PBEsol gives w-BN (space group P63mc) (+1% biaxial strain in the (11-20) plane) (remark: without LO-TO splitting) a highest optical phonon frequency at Γ of 1103 cm^-1. Measurements on unstrained BN (hexagonal, AA' stacking, P63/mmc) find a highest zone-centre phonon of 1367 cm⁻¹ (infrared spectroscopy).